Calculated properties

Within r²SCAN, BeSi2O5 (Pnma, no. 62) is found to have a volume of 8.9 Å³ per atom.
Within r²SCAN, SrBrCl (Pnma, no. 62) is found to have a volume of 27.6 Å³ per atom.
Re3MoB4 (P-3m1, no. 164) was studied in r²SCAN, where its volume equals 10.6 Å³ per atom.
Measurements on CuI (F-43m) find a volume of 29.08 Å³/atom (diffraction). tetragonal cuprous iodide was studied in optB86b-vdW, where its volume equals 26.2 Å³ per atom.
Within r²SCAN+rVV10, AlAgCs2Sb2 (Ibam, no. 72) is found to have a volume of 33.5 Å³ per atom.
PtGe2O5 (Pnma, no. 62) was studied in HSE06, where its volume equals 17.0 Å³ per atom.
Within r²SCAN+rVV10, Sn2PbPo2Te (I4/mmm, no. 139) is found to have a volume of 33.9 Å³ per atom.
Within r²SCAN, Ga5PtCo4 (R-3m, no. 166) is found to have a volume of 12.4 Å³ per atom.
Within HSE06, Sn4PtNa16Te12 (I23, no. 197) is found to have a volume of 31.0 Å³ per atom.
CrNi (P4/mmm) was studied in r²SCAN, where its volume equals 11.7 Å³ per atom.
Within HSEsol, ScYLi2C2 (R3m, no. 160) is found to have a volume of 13.5 Å³ per atom.
Within r²SCAN, BeB2O4 (P21/m, no. 11) is found to have a volume of 7.1 Å³ per atom.
Pa2SrB2O8 (R-3m, no. 166) was studied in r²SCAN+rVV10, where its volume equals 10.6 Å³ per atom.
YGeTe3 (R-3, no. 148) was studied in r²SCAN, where its volume equals 35.3 Å³ per atom.
FeMnSi4 (P4/mmm, no. 123) was studied in r²SCAN, where its volume equals 12.5 Å³ per atom.
As measured, NbLiS2 (P63/mmc) has a volume of 15.49 Å³/atom (diffraction). 2H-NbLiS2 was studied in r²SCAN, where its volume equals 15.8 Å³ per atom.
Within r²SCAN+rVV10, Sn4Ac8O3 (Pmm2, no. 25) is found to have a volume of 31.3 Å³ per atom.
K3AgAl4O8 (P21/c) was studied in r²SCAN+rVV10, where its volume equals 13.6 Å³ per atom.
InPt2Hf2Sb (I-42d, no. 122) was studied in r²SCAN, where its volume equals 21.3 Å³ per atom.
Al6Sb4Te3 (Imm2, no. 44) was studied in r²SCAN+rVV10, where its volume equals 32.1 Å³ per atom.
As measured, AuBr (P42/ncm) has a volume of 28.02 Å³/atom (diffraction). P-gold monobromide was studied in r²SCAN, where its volume equals 29.3 Å³ per atom.
Pb2Ru2O7 (Ima2) was studied in r²SCAN, where its volume equals 13.0 Å³ per atom.
Within r²SCAN, Rh3Co2Fe3 (R-3m, no. 166) is found to have a volume of 12.8 Å³ per atom.
In3ScS6 (R3, no. 146) was studied in r²SCAN, where its volume equals 22.1 Å³ per atom.
Na3GaV2O4 (R-3m) was studied in r²SCAN, where its volume equals 12.4 Å³ per atom.
barium iodate (Pa-3, no. 205) was studied in r²SCAN, where its volume equals 23.3 Å³ per atom.
AlLaCaSiO6 (F-43m, no. 216) was studied in r²SCAN, where its volume equals 10.1 Å³ per atom.
Mo4Ta2C3N3 (Cm, no. 8) was studied in r²SCAN, where its volume equals 10.3 Å³ per atom.
Within r²SCAN, CuB3SeS3 (Immm, no. 71) is found to have a volume of 14.8 Å³ per atom.
Cd2MgSb2 (P-3m1, no. 164) was studied in r²SCAN, where its volume equals 26.8 Å³ per atom.
Sn2CdHgP4 (I-4, no. 82) was studied in r²SCAN+rVV10, where its volume equals 25.2 Å³ per atom.
TaHgSr2O6 (P-1, no. 2) was studied in r²SCAN+D3, where its volume equals 14.0 Å³ per atom.